DFT results

crystal & space group & case & theory & remark & VBM depth below vacuum [eV] & experimental value \\
\hline
ZrPtGe & F-43m & (110) surface, 4.3 Å film & PBEsol & - & 4.08 & - \\
Al5As4Sb & R3m & (11-20) surface, 8.2 Å film & HSE06 & - & 5.58 & - \\
gallium aluminum arsenide (Ga$_{3}$AlAs$_{4}$) & No. 160 & (11-20)-oriented surface, thickness t = 10.0 Å & HSE06+D3(BJ)-ATM & - & 5.45 & - \\
β-gallium selenide & No. 194 & 2D sheet, 2 monolayers & HSE06@PBE & - & 5.90 & GaSe (P-6m2): ionisation energy 5.4 eV (ultraviolet photoemission in ultrahigh vacuum) \\
Al2 As2 In1 Sb1 & No. 44 & (100)-oriented surface, thickness t = 4.2 Å & PBEsol & - & 5.27 & - \\
cadmium mercury zinc sulfide (Cd$_{2}$HgZn$_{2}$S$_{5}$) & No. 160 & (11-20)-oriented surface, thickness t = 4.0 Å & r²SCAN & - & 6.17 & - \\
SnGeSiN4 & P21/m & (010) surface, 4.7 Å film & PBE & - & 5.84 & - \\
Al1 As2 Ga2 Sb1 & No. 119 & (100)-oriented surface, thickness t = 4.1 Å & optB88-vdW & - & 5.02 & - \\
3R-MoSSe & R3m & sheet, 2 layers & LDA & doubtful & 5.80 & - \\
K2NiF4-type barium orthoplumbate & - & (001)-oriented surface, thickness t = 20.1 Å & r²SCAN & - & 4.16 & - \\
SnSiO4 & P-421m & (100) surface, 6.7 Å film & PBEsol & - & 7.72 & - \\
BaSnS2 & - & (010) film, about 12 Å thick, with Pb for the outermost Ba & HSE06@PBE & - & 5.29 & - \\